DFT results

r2SCAN meta-GGA run on AlNbO4 (P2/c), -1% biaxial strain in the (100) plane finished: cell parameter a = 4.584 Å, b lattice parameter = 5.395 Å, cell length c = 4.818 Å, volumetric mass density = 5.129 g/cm^3, mean distance to the closest neighbouring atom = 1.884 Å, min. O–1NN distance = 1.872 Å
DFT (PBEsol) run on NaInS2 (R-3m) finished: theoretical band gap = 1.79 eV [expt.: band gap = 2.3 eV]
r2SCAN meta-GGA run on ZrNbMn2 (P4/mmm) finished: electronic DOS in a window of about ±0.2 eV centered on the Fermi energy = 0.617 states/eV per atom, average band velocity magnitude at EF = 4.550 10⁵ m/s, spin polarization P close to the Fermi level = -52.31 %, highest spin magnetic moment among all atomic sites = 0.645 μB
r²SCAN+rVV10 run on Sn2Ge2Se2STe (Pm) finished: volume = 26.4 A^3/atom
OFR2 run on PbCd2S2Se (Cmc2_1) finished: harmonic mean of the directional hole effective masses = 1.278 mₑ
PET-OMAD-S (machine-learned potential) run on MgNb2Ir3 (P4/mmm) finished: bulk modulus B = 201 GPa
LAK run on VGe (P2_13), on the lattice of TaGe finished: electronic DOS in a window of about ±0.2 eV centered on the Fermi energy = 0.605 states/eV per atom
DFT (PBEsol) run on HfTiRu2 (Fm-3m) (remark: without LO-TO splitting) finished: highest-frequency Γ mode without LO–TO splitting = 235 1/cm
MACE-MPA-0 (machine-learned potential) run on NbVW (P4/nmm) finished: volume = 16.0 A^3/atom
HSE06 hybrid DFT run on Sn2GePb9 (P3m1) finished: theoretical band gap = 0.00 eV
r2SCAN meta-GGA run on CdHg4Zn3Te8 (R3m) finished: formation energy from the elements = -0.36 eV per atom
rev-vdW-DF2 run on ScGa3Se4Te2 (C2) (remark: doubtful: the cell and its end members may not have kept one structure) finished: mixing enthalpy with respect to Immm Sc2Se2Te and Immm Ga2Se2Te = 55.05 meV per atom
r2SCAN meta-GGA run on WSnO4 (Pnna) (remark: doubtful: two programs disagree under PBEsol) finished: theoretical band gap = 1.53 eV [expt.: band gap = 1.7 eV (α, orthorhombic)]
r2SCAN meta-GGA run on Cu2CdSnTe4 (I-42m), +2.25% uniaxial strain along [100], other dimensions held (remark: without LO-TO splitting) finished: highest-frequency Γ mode without LO–TO splitting = 181 1/cm [expt.: unstrained Cu2CdSnTe4 (I-42m): highest zone-centre phonon = 196 cm⁻¹ (powder, Raman)]
HISS run on Sr3NbSn2O9 (P-3m1) (remark: doubtful: the run may have ended in a false, metastable or unconverged electronic or spin state; without LO-TO splitting) finished: highest-frequency Γ mode without LO–TO splitting = 867 1/cm
HSE06 hybrid DFT run on Zn2MgO3 (P-3m1) finished: volumetric mass density = 5.827 g/cm^3, mean distance to the closest neighbouring atom = 2.121 Å, cell parameter a = 3.012 Å, cell length c = 7.364 Å, average nearest-neighbor distance at the 6-coordinate Zn site = 2.142 Å